Computed values

Sb2Se2Te, neutral selenium vacancy (3-fold site) in a sheet, biaxial strain ε_∥ = -1.5%, cell size 35 atoms; PBE (remark: doubtful); E_vac − E_CBM 4.5 eV
AsClGe3S2Sn [Pm]; rev-vdW-DF2; crystallographic density D_x 4.498 g/cc; mean nearest-neighbor separation 2.501 Å; lattice parameter a 4.713 Å; lattice parameter b 3.887 Å; cell length c 10.30 Å; lattice angle β of the conventional cell 90.89 degrees
CoMoSi [F-43m], (110) face, 9.7 Å slab; PBEsol; mean nearest-neighbor separation 2.315 Å; film thickness measured between the outermost atomic centers 7.985 Å; shortest interatomic distance d_min 2.233 Å
AlN [F-43m], (110) face, 7.7 Å slab; PBEsol; calculated direct band gap 2.618 eV; vs measured: AlN (F-43m): smallest direct gap 5.93 eV (film, spectroscopic ellipsometry)